Simulation summary

We ran DFT-HSE06 on CdGeLi$_2$S$_2$Se$_2$ [P1, triclinic] and found that its theoretical lowest direct bandgap is 3.189 eV.

We ran DFT (LDA) on Al2S3 [C2/m] and found that its theoretical lowest direct bandgap is 1.603 eV. As measured, Al2S3 (α, P61) has a band gap of 4.1 eV (300 K).

We ran DFT-HSE06 on Cu2Ga2SeTe3 [C2] and found that its theoretical lowest direct bandgap is 1.297 eV.

When SrMg2O3 [Immm] is calculated with DSH, the theoretical lowest direct bandgap is 6.492 eV.

We ran CAM-B3LYP on strontium dialuminate [C2/c, monoclinic] (+2% (001) biaxial strain, out-of-plane dimension fixed) and found that its theoretical lowest direct bandgap is 8.520 eV. As measured, SrAl4O7 (C2/c) has an optical gap of 5.11 eV (powder, doped with 15% Dy3+, combustion synthesis, UV absorption).

We ran SG4 on Mg$_2$Se$_3$Sr [Immm, orthorhombic] and found that its theoretical lowest direct bandgap is 1.749 eV.

We ran N12 on ordered Sc$_{0.5}$Al$_{0.5}$N [P4/mmm, tetragonal] (-0.8% (001) biaxial strain) and found that its theoretical lowest direct bandgap is 0.563 eV.

When zinc aluminate [Imma, orthorhombic] is calculated with DFT-HSE06, the theoretical lowest direct bandgap is 5.246 eV.

We ran HISS+SOC on I$_3$Rb$_2$Tl [Immm, orthorhombic] and found that its theoretical lowest direct bandgap is 3.808 eV, its modulus of rigidity (Hill average) is 5.58 GPa, its E$_{VRH}$ is 14.48 GPa, its VRH Poisson's ratio is 0.298, its polycrystalline longitudinal sound velocity is 2.112 km s⁻¹ and its S-wave velocity of the polycrystalline material is 1.132 km s⁻¹.

We ran DFT-HSE06 on half-Heusler GeNiZr [F$\bar{4}$3m, cubic] (-1.5% (001) biaxial strain) and found that its theoretical lowest direct bandgap is 1.336 eV, its energy relative to the unstrained structure is 7.364 meV per atom and its average in-plane normal stress (+ tensile, − compressive) is -4.751 GPa.

We ran SCAN+rVV10 on RbCdSbBr3Cl3 [P1] (+0.8% uniaxial strain along [100]) and found that its theoretical lowest direct bandgap is 3.379 eV.

When aluminum phosphate [I$\bar{4}$, tetragonal] is calculated with DFT (LDA), the theoretical lowest direct bandgap is 5.682 eV.

When BaH$_6$IrNa [F$\bar{4}$3m, cubic] is calculated with DFT-HSE06, the theoretical lowest direct bandgap is 4.513 eV.

We ran r2SCANh on CdPb$_2$S$_5$Sn$_2$ [R$\bar{3}$m, rhombohedral] (+1.5% (0001) biaxial strain) and found that its theoretical lowest direct bandgap is 0.789 eV, its energy relative to the unstrained structure is 3.164 meV per atom and its average in-plane normal stress (+ tensile, − compressive) is 1.369 GPa.

When Hg$_2$Mg$_2$SSe$_3$ [P3m1, trigonal] (-1% (10$\bar{1}$0) biaxial strain) is calculated with DFT-HSE06, the theoretical lowest direct bandgap is 0.943 eV, the energy relative to the unstrained structure is 1.242 meV per atom and the average in-plane normal stress (+ tensile, − compressive) is -0.734 GPa.

We ran HSE12s on SiSSe [Cc] (on the lattice of GeSSe) and found that its theoretical lowest direct bandgap is 3.844 eV.

When ordered CdS$_{0.8}$Se$_{0.2}$ [R3m, rhombohedral] is calculated with DFT-HSE06, the theoretical lowest direct bandgap is 1.682 eV.

We ran AK13 on B$_2$NP [P$\bar{4}$m2, tetragonal] (-2% (001) biaxial strain) and found that its theoretical lowest direct bandgap is 1.282 eV.

When ScGaN2 [Amm2] (on the lattice of ScInN2) is calculated with PBE0, the theoretical lowest direct bandgap is 1.753 eV.

We ran DFT-HSE06 on AuInTi [F$\bar{4}$3m, cubic] (+1% (001) biaxial strain) and found that its theoretical lowest direct bandgap is 1.058 eV.

When ordered Mg$_{0.5}$Cd$_{0.5}$O [R3m, rhombohedral] (at a pressure of 4 GPa) is calculated with DFT-PBEsol, the theoretical lowest direct bandgap is 0.732 eV.

When Hg$_4$S$_2$Te$_3$Zn [R3m, rhombohedral] is calculated with PBE0, the theoretical lowest direct bandgap is 0.455 eV.

We ran HISS on S$_4$SnTi [P3m1, trigonal] and found that its theoretical lowest direct bandgap is 1.849 eV.

We ran DFT-HSE06 on rutile hafnium oxide (-2% (001) biaxial strain) and found that its theoretical lowest direct bandgap is 5.763 eV. In experiments on unstrained HfO2 (monoclinic, P21/c), the smallest direct gap is 5.61 eV (powder, 300 K, diffuse reflectance).

We ran DFT-HSE06 on germanium carbide [R$\bar{3}$m, rhombohedral] (-1% (0001) biaxial strain) and found that its theoretical lowest direct bandgap is 2.947 eV.

We ran GLLB-SC on Li2GeMoN4 [I-4] (+2% biaxial strain in the (001) plane) and found that its theoretical lowest direct bandgap is 3.055 eV.

When GePb$_2$SSe$_2$ [Imm2, orthorhombic] (constrained to the Pb$_2$SnSSe$_2$ lattice) is calculated with DFT (LDA), the theoretical lowest direct bandgap is 0.406 eV.

We ran DSH on Br$_6$Rb$_3$Sc [R$\bar{3}$, rhombohedral] and found that its theoretical lowest direct bandgap is 7.272 eV.

We ran DFT (LDA) on ordered ZnS$_{0.75}$Te$_{0.25}$ [R3m, rhombohedral] (uniaxial strain ε = -4.5% along [0001]) and found that its theoretical lowest direct bandgap is 0.422 eV.

When BeHSbSr [P3m1, trigonal] (uniaxial strain ε = -1.5% along [0001]) is calculated with DFT (LDA), the theoretical lowest direct bandgap is 1.938 eV.

When CaIn2O4 [Fd-3m] (-1.2% biaxial strain in the (001) plane) is calculated with r2SCAN+rVV10, the theoretical lowest direct bandgap is 2.612 eV. When unstrained CaIn2O4 (Pnma) is measured, the band gap is 3.2 eV (powder, approximate, RuO2-loaded photocatalyst).

When ordered CaS$_{0.25}$Se$_{0.75}$ [Cmmm, orthorhombic] is calculated with DFT-HSE06, the theoretical lowest direct bandgap is 3.066 eV.